Formula & Space group & Case & Functional & Remark & Work function [eV] & measured \\
\hline
monoclinic ordered NiP0.5As0.5 & C2/m & (010) surface plane, 3.5 Å thick film & RPBE & - & 4.62 & - \\
tetragonal MoGeSi & I4mm & (110) surface plane, 6.9 Å thick film & PBE & - & 4.18 & - \\
β-tin & I41/amd & (001) surface plane, 4.0 Å thick film & r²SCAN+rVV10 & doubtful & 4.70 & Sn (β (white), I41/amd): work function = 4.42 eV (photoelectric) \\
tetragonal ordered Hf0.8Ti0.2N & I4/mmm & (110) surface plane, 8.9 Å thick film & r2SCAN & - & 2.04 & - \\
orthorhombic indium(III) antimonide (InSb) & Pmmn & (010) surface plane, 8.8 Å thick film & PBEsol & - & 4.40 & InSb (F-43m): work function = 4.77 eV (300 K, photoelectric emission) \\
B2 NiMn & Pm-3m & (110) surface, 10.1 Å film & PBE & - & 4.40 & - \\
C54 TiSi2 & Fddd & (100) surface, 5.9 Å film & LDA & - & 4.00 & TiSi2 (Fddd): work function = 4.53 eV (photoemission in ultrahigh vacuum) \\
3R-niobium disulphide & - & atomically thin sheet, 4 ML & rev-vdW-DF2 & - & 6.32 & - \\
Ni2Cu & I4/mmm & (100) surface, 4.9 Å film & PBEsol & - & 4.51 & - \\
L11 PtCu & R-3m & (10-10) surface, 5.5 Å film & PBE & - & 5.12 & - \\
alpha-yttrium dicarbide & - & (100) surface plane, 9.1 Å thick film & LDA & - & 3.64 & - \\
millerite (nickel monosulfide) & - & (11-20) surface plane, 14.1 Å thick film & r2SCAN & - & 5.47 & - \\
tetragonal In2SbBi & P4mm & atomically thin sheet, 2 ML & PBE+D3(BJ) & doubtful & 4.10 & - \\
orthorhombic platinum silicide & Pnma & (100) surface plane, 8.4 Å thick film & PBEsol & - & 5.01 & PtSi (Pnma): work function = 5.4 eV (300 K) \\
Fe2O3 & R-3c & (0001) surface, 6.6 Å film & PBEsol & - & 4.05 & Fe2O3 (α, R-3c): work function = 5.4 eV (single crystal, (0001) face, polished and annealed) \\
orthorhombic HfTiC & Cmmm & (010) surface plane, 3.8 Å thick film & r2SCAN & - & 3.81 & - \\
tetragonal CaPd2As2 & I4/mmm & (100) surface plane, 4.4 Å thick film & PBE & - & 4.20 & - \\
AuGaAl & - & (110)-oriented slab, t ≈ 11 Å, outermost Al atoms replaced with Mg & PBEsol & - & 4.22 & - \\
iron (Fe) & - & (111)-oriented slab, t ≈ 7 Å, outermost Fe atoms replaced with Ni & PBEsol & - & 4.63 & - \\
orthorhombic Ta2VC3 & Immm & (010) surface plane, 8.7 Å thick film & PBEsol & - & 3.83 & - \\
orthorhombic RuFe2 & Fmmm & (100) surface plane, 5.7 Å thick film & PBE & - & 4.23 & - \\
monoclinic W2NbS4Se2 & Cm & atomically thin sheet, 1 ML & PBE+D3(BJ) & - & 5.56 & - \\
NiAs-type chromium antimonide & - & (11-20) surface plane, 6.0 Å thick film & PBEsol & - & 4.56 & - \\
vulcanite (CuTe) & Pmmn & sheet, 3 layers & PBE+D3 & - & 4.46 & - \\